Calculated properties

| Crystal | Symmetry | System | Functional | Remark | Result | expt. |
|---|---|---|---|---|---|---|
| CaN2Cl2 | C2/m | - | HSE06+D3 | without LO-TO splitting | highest-frequency Γ mode without LO–TO splitting 2553 cm⁻¹ | - |
| Ag5Sn | R32 | - | HSE12 | - | atomic volume 19 Å³ per atom | - |
| Pb₂AlTaO₆ | Fm3̄m, #225 | -3% biaxial strain in the (001) plane | DFT (PBEsol) | - | atomic volume 12 Å³ per atom | - |
| Y2ZnIn | Fm-3m | +0.5% biaxial strain in the (110) plane | vdW-DF-cx | - | electronic density of states near the Fermi level (within about 0.2 eV) 0.748 states/eV per atom; avg. Fermi velocity vF 3.164 10⁵ m/s | - |
| Ba₂Rh | P3̄m1, #164 | - | SOGGA | - | atomic volume 39 Å³ per atom | - |
| BaGeTeO₆ | P6̄c2, #188 | - | r2SCAN meta-GGA | without LO-TO splitting | highest-frequency Γ mode without LO–TO splitting 734 cm⁻¹ | - |
| Ca₂SnSe₂S | Imm2, #44 | +0.75% biaxial strain in the (001) plane | rSCAN | - | atomic volume 26 Å³ per atom | - |
| LiYF₄ | P4/mmm, #123 | - | DFT (PBEsol) | - | minimum optical phonon frequency ω_min at the Γ point (imaginary modes negative) -89.84 cm⁻¹; mean electronic dielectric constant ε∞ 2.369; orientationally averaged refractive index in the long-wavelength limit 1.539; birefringence n∥ − n⊥ relative to the optic axis -0.058 | LiYF4 (I41/a): refractive index = 1.448 (at 1053 nm) |
| YPt₂Al | R3̄m, #166 | - | optB88-vdW | - | atomic volume 19 Å³ per atom | - |
| AlSiP | P3m1 | - | GW (G0W0 from PBE) | - | calculated Eg (direct) 2.607 eV | - |
| galena (PbS) | - | - | rVV10 | - | atomic volume 27 Å³ per atom | volume = 25.86 Å³/atom (120 K, diffraction) |
| CuGeSbTe | R3m, #160 | - | PET-OMAD-S (machine-learned potential) | - | minimum optical phonon frequency ω_min at the Γ point (imaginary modes negative) 35.13 cm⁻¹ | - |
| SnGe₅P₆ | Cm, #8 | at 1.5 GPa | r2SCAN+D3(BJ) | without LO-TO splitting | highest-frequency Γ mode without LO–TO splitting 387 cm⁻¹ | - |
| Pd₂Cu₃In₃ | P6̄2m, #189 | on the lattice of Pd2Au3In3 | DFT (PBEsol) | without LO-TO splitting | highest-frequency Γ mode without LO–TO splitting 162 cm⁻¹ | - |
| rock-salt BaTe | Fm-3m | +1.5% biaxial strain in the (001) plane | WC | - | energy difference ΔE with respect to the unstrained lattice 4.435 meV/atom; ⟨σ∥⟩ (tension positive) 1.099 GPa | - |
| MnSeF | P3m1 | +0.75% shear strain between [11-20] and [1-100] | r2SCAN+rVV10 | - | total magnetic moment per atom 1.3 μB per atom | - |